At the DFT-PBEsol level, TiTaMo₂ in #44 ((100)-plane biaxial strain: +2%) shows an atomic volume of 16.3 Å^3/atom. At the PBE+D3(BJ) level, InGaSeTe in #187 shows an E_f of -0.39 eV atom⁻¹. At the SevenNet-0 (machine-learned potential) level, Li₂Fe₃TeO₈ in #186 (at a pressure of 4.5 GPa) shows an atomic volume of 10.6 Å^3/atom. According to revPBE+D3(BJ), RbNaO in P4/nmm has an E_f of -0.84 eV atom⁻¹. At the DFT-PBEsol level, In₂AuGaP₄ in #25 ((100)-plane biaxial strain: +1.2%) shows a cell parameter a of 3.992 Å, a b-axis length of 8.301 Å, a lattice parameter c of 5.577 Å, a density of 5.573 g/cc, a mean nearest-neighbour (NN) spacing of 2.416 Å and a shortest Ga–neighbor distance in the first coordination shell of 2.372 Å. At the DFT (LDA) level, AgTaO3 in Pm-3m (+3% biaxial strain in the (001) plane) shows a m_h* (harmonic average over directions) of 1.545 m₀. According to PET-OMAD-S (machine-learned potential), LiH in #225 ((001)-plane biaxial strain: -2%) has an atomic volume of 7.5 Å^3/atom. In the lab, unstrained LiH (Fm-3m) shows a volume of 8.45 Å³/atom (diffraction). At the DFT (LDA) level, fcc Pt shows an elastic modulus C44 of 90.61 GPa, a ν (Hill average) of 0.402, a polycrystalline longitudinal sound velocity of 4.262 km s⁻¹, a S-wave velocity of the polycrystalline material of 1.725 km s⁻¹ and a Debye temperature from elastic constants of 237.0 K. Measurements on Pt (Fm-3m) find a C44 of 76.5 GPa (single crystal, 300 K), a Poisson's ratio of 0.39 (298 K), a longitudinal speed of sound of 3.96 km/s (polycrystal, 293 K), a transverse speed of sound of 1.67 km/s (298 K) and a Debye temperature of 240 K (compiled low-temperature limit). According to DFT-r2SCAN, YSc2N3 in Immm has an atomic volume of 12.6 Å^3/atom. According to DFT-r2SCAN, PdBi in #225 has an atomic volume of 22.9 Å^3/atom. In experiments on PdBi (P63/mmc), the volume is 22.04 Å³/atom (diffraction). According to DFT-r2SCAN, CoNiGeSi in #31 has an atomic volume of 12.4 Å^3/atom. According to HSE06@PBE, Cd₂BeS₂Se in #44 has a computed energy gap of 2.56 eV.